Computed values

1. PbCu$_{6}$MnW$_{8}$O$_{32}$ [#1]: r2SCAN+U V/N 11.7 Å³/atom
2. ordered Rb$_{1.875}$Li$_{0.125}$AgTbCl$_{6}$ [#160], no spin: r2SCAN+rVV10 V/N 29.6 Å³/atom
3. ZnGa$_{2}$GeAs$_{4}$ [#82]: r²SCAN V/N 22.6 Å³/atom
4. Zn$_{3}$Si$_{5}$C$_{2}$N$_{6}$ [#217]: r²SCAN V/N 10.3 Å³/atom
5. LiCd$_{15}$Ge$_{15}$BiAs$_{32}$ [#81]: HSEsol V/N 24.8 Å³/atom
6. BeB$_{12}$H$_{12}$ [#15]: r²SCAN V/N 9.8 Å³/atom
7. PrIr4Hg2B2 [P-31m]: r²SCAN V/N 16.6 Å³/atom
8. Tb$_{4}$As$_{2}$Se$_{3}$ [#8]: r2SCANh V/N 27.3 Å³/atom
9. copper gold germanide (Cu$_{6}$Au$_{3}$Ge) [#11]: r²SCAN V/N 13.8 Å³/atom
10. niobium gallium silicide (NbGaSi) [#63]: HSE V/N 15.3 Å³/atom
11. monoclinic Sr$_{2}$CaWO$_{6}$: r²SCAN V/N 13.9 Å³/atom [expt.: volume = 13.84 Å³/atom (293 K, diffraction)]
12. cadmium niobium oxide (Cd$_{2}$Nb$_{2}$O$_{7}$) [#227]: r²SCAN V/N 12.8 Å³/atom [expt.: volume = 12.67 Å³/atom (diffraction)]
13. magnesium iron oxide (MgFe$_{5}$O$_{9}$) [#2]: r2SCAN+U V/N 10.1 Å³/atom
14. Ti2O3 [Fddd]: r2SCAN+U V/N 11.1 Å³/atom [expt.: Ti2O3 (R-3c): volume = 10.44 Å³/atom (diffraction)]
15. ZrPtBe intermetallic [#62]: r²SCAN V/N 15.1 Å³/atom
16. BiZr8Te15 [Cm]: r²SCAN V/N 32.2 Å³/atom
17. FeTaO4 [I41md]: HSE V/N 11.1 Å³/atom
18. GdLuScH3O3 [Imm2]: r²SCAN V/N 11.3 Å³/atom
19. GaTi2CO2 [R-3m]: r²SCAN V/N 11.4 Å³/atom
20. Hf$_{6}$C$_{5}$O [#12]: r²SCAN V/N 12.4 Å³/atom
21. Sc4O [P63/mmc]: GGA-PBEsol V/N 18.5 Å³/atom
22. Sc$_{3}$Zr$_{6}$Ga$_{2}$Ge$_{6}$Te [#115]: r2SCAN+rVV10 V/N 19.5 Å³/atom
23. manganese cobalt iridium silicide (Mn$_{5}$Co$_{8}$Ir$_{2}$Si$_{5}$) [#87]: r²SCAN V/N 11.4 Å³/atom
24. rhodium iridium platinum phosphide (Rh$_{2}$Ir$_{2}$Pt$_{4}$P$_{3}$) [#109]: r²SCAN V/N 14.6 Å³/atom
25. LiCuSiS3 [P42/mnm]: r2SCAN+rVV10 V/N 20.1 Å³/atom
26. MgZnInIrTeO$_{8}$ [#4]: HSE V/N 12.0 Å³/atom
27. ScGa3N4 [Pmn21]: r²SCAN V/N 12.1 Å³/atom
28. NaBaAgSiO$_{4}$ [#113]: r²SCAN V/N 14.4 Å³/atom
29. HfTi$_{2}$Ru$_{3}$ intermetallic [#164]: r²SCAN V/N 15.3 Å³/atom
30. CuSc5Hf2Ta8O32 [C2]: HSE V/N 11.7 Å³/atom
31. Sc$_{2}$SbSe [#194]: r²SCAN V/N 22.9 Å³/atom
32. TlB$_{3}$O$_{5}$ [#15]: r²SCAN V/N 10.9 Å³/atom [expt.: TlB3O5 (P212121): volume = 12.18 Å³/atom (diffraction)]